First-principles data

With DFT (PBEsol), we obtain for a (110) slab of rock-salt MgO (4.5 Å film) a specific surface energy of 2.5 J m-2. When MgO (Fm-3m) is measured, the mean surface energy is 1 J/m² (298 K, in vacuum).
Calculations on a (11-20) slab of wurtzite AlAs (No. 186) (4.0 Å film) with PBE0@PBE yield a calculated Eg of 3.4 eV. In experiments on bulk AlAs (F-43m), the band gap is 2.23 eV (4 K).
Calculations on a V_P× center in cubic AlP (54-atom cell, Al-rich) with DFT (PBE) (remark: doubtful) yield a formation energy of 2.8 eV.
Calculations on the (110) surface of fluorite-type LuH2 (Fm-3m) (5.3 Å film) with DFT (PBEsol) yield a work function of 2.4 eV.
With DFT-LDA, we obtain for a (11-20) slab of GaAl4Sb5 (No. 160) (6.6 Å film) an EA of 4.8 eV.
With DFT (PBE), we obtain for a neutral Se vacancy in MgGeSSe (R3m) (28-atom cell) a mean outward relaxation of the nearest neighbours around the defect of -0.089 angstrom and a maximum change in position of a host atom of 0.455 angstrom.
With r2SCAN meta-GGA, we obtain for CaF2-type PtAl2 a density of states within about 0.2 eV of the Fermi energy of 0.379 states/eV per atom and an average band velocity magnitude at EF of 10.32 10⁵ m/s.
With MACE-MPA-0 (machine-learned potential), we obtain for Cd6S5Se (P3m1) a GH of 14.43 GPa, a VRH-averaged elastic modulus E of 39.40 GPa, a C11 of 67.75 GPa, a C12 of 41.99 GPa, a C13 of 33.57 GPa and a C33 of 84.30 GPa.
With vdW-DF, we obtain for In3Ga2Al3P8 (No. 8) an average volume per atom of 24 Å³ per atom.
With rVV10, we obtain for PdPtTe4O10 (No. 2) a length of lattice vector a of 5.573 angstrom, a unit-cell parameter b of 6.822 angstrom, a cell length c of 7.492 angstrom, a volumetric mass density of 6.613 g/cm^3, an average distance from each atom to its closest neighbor of 1.958 angstrom and an average layer-to-layer distance of 5.041 angstrom.
With DFT (PBEsol), we obtain for a V_Ge× center (next to 1 Ge, 6 Pt and 1 Si) in Pt8Ge3Si5 (No. 6) (32-atom cell) a density of states within about 0.4 eV of the Fermi energy of 0.255 states/eV per atom.
With DFT (PBE), we obtain for a (001) slab of face-centered cubic Ni (12.1 Å film) a magnetic moment of 0.6 Bohr magnetons per atom.